[GGA-PBE] NbZrTi₂O₈ (I-4m2): formation enthalpy = -2.84 eV/atom
[GGA-PBEsol] SrIn₂ (P6/mmm) (remark: doubtful: it relaxed to a cell whose proportions differ from the given one's by over 8%): formation enthalpy = -0.44 eV/atom
[PBE+D3(BJ)] InGa3Se3S (P3m1): formation enthalpy = -0.55 eV/atom
[r2SCAN meta-GGA] L12 NbRh₃ (remark: doubtful: it includes the strain energy of another functional's geometry): formation enthalpy = -0.56 eV/atom
[MACE-MPA-0 (machine-learned potential)] ordered Ir₂Ge₀.₅Si₀.₅ (R-3m): formation enthalpy = -0.28 eV/atom
[GGA-PBEsol] Li₂FeTe₂ (P-4m2), ferromagnetic (remark: doubtful: it includes the strain energy of another functional's geometry): formation enthalpy = -0.40 eV/atom
[GGA-PBE] H₂CdSnO₄ (Pm) (remark: doubtful: it includes the strain energy of another functional's geometry): formation enthalpy = -1.19 eV/atom
[MACE-MPA-0 (machine-learned potential)] CdHg₂Se₃ (C222): formation enthalpy = -0.35 eV/atom
[MACE-MPA-0 (machine-learned potential)] ordered InP₀.₅Sb₀.₅ (P-4m2): formation enthalpy = -0.14 eV/atom
[rVV10] W2MoN3 (P3m1): formation enthalpy = -0.16 eV/atom
[DFT-LDA] Cd₂PbSSe₂ (I-4m2) (remark: doubtful: it includes the strain energy of another functional's geometry): formation enthalpy = -0.41 eV/atom
[optB88-vdW] CdSc₂S₄ (Fd-3m): formation enthalpy = -1.85 eV/atom
[GGA-PBEsol] SnSrHf2O6 (P4/mmm): formation enthalpy = -2.95 eV/atom
[GGA-PBE] In₆As₅Sb (Cm) (remark: doubtful: it includes the strain energy of another functional's geometry): formation enthalpy = -0.20 eV/atom
[PBE+U] CuFeF₃ (P2₁/c): formation enthalpy = -1.96 eV/atom
[GGA-PBE] Hf₃N₂O₃ (Cmc2₁): formation enthalpy = -2.60 eV/atom
[GGA-PBEsol] ScSbSeTe₂ (Cm): formation enthalpy = -0.72 eV/atom
[SevenNet-0 (machine-learned potential)] Co₂FeMg (Fm-3m): formation enthalpy = 0.03 eV/atom
[r2SCAN meta-GGA] Co₃NiSi₄ (R3) (remark: doubtful: it includes the strain energy of another functional's geometry): formation enthalpy = -0.46 eV/atom
[PET-MAD-S 1.6 (machine-learned potential)] ordered Sn₀.₂Si₀.₈C (R3m): formation enthalpy = 0.00 eV/atom
[SevenNet-l3i5 (machine-learned potential)] CuSnAlAs₂ (Pmmm): formation enthalpy = 0.16 eV/atom
[GGA-PBEsol] B2NP (R3m): formation enthalpy = -0.35 eV/atom
[SevenNet-l3i5 (machine-learned potential)] CuNiP (P-62m) (remark: doubtful: it relaxed to a cell whose proportions differ from the given one's by over 8%): formation enthalpy = -0.18 eV/atom
[GGA-PBE] ordered Al₀.₅In₀.₅N (Cm) (remark: doubtful: it includes the strain energy of another functional's geometry): formation enthalpy = -0.26 eV/atom
[PBE+D4] MgZnAl₄O₈ (F-43m) (remark: doubtful: it includes the strain energy of another functional's geometry): formation enthalpy = -2.93 eV/atom
[GGA-PBEsol] CuAu-ordered Ga₀.₅Al₀.₅N: formation enthalpy = -1.06 eV/atom
[PBE+U] LiFe₂P₂O₈ (Cm): formation enthalpy = -2.40 eV/atom
[GGA-PBEsol] Cr2F5 (C2/c) (remark: doubtful: it includes the strain energy of another functional's geometry): formation enthalpy = -2.39 eV/atom
[GGA-PBEsol] HfSiO4 (Cmc21): formation enthalpy = -3.05 eV/atom; vs lab value: HfSiO4 (I41/amd): formation enthalpy -2050 kJ/mol, or -3.542 eV/atom (powder, 298 K, drop solution calorimetry)
[MACE-MPA-0 (machine-learned potential)] Ba2PbSnO6 (C2/m): formation enthalpy = -2.08 eV/atom
[rSCAN] Ti₃TlC (Pm-3m): formation enthalpy = -0.55 eV/atom
[PET-OMat-S (machine-learned potential)] ZnBi (Pbca): formation enthalpy = 0.13 eV/atom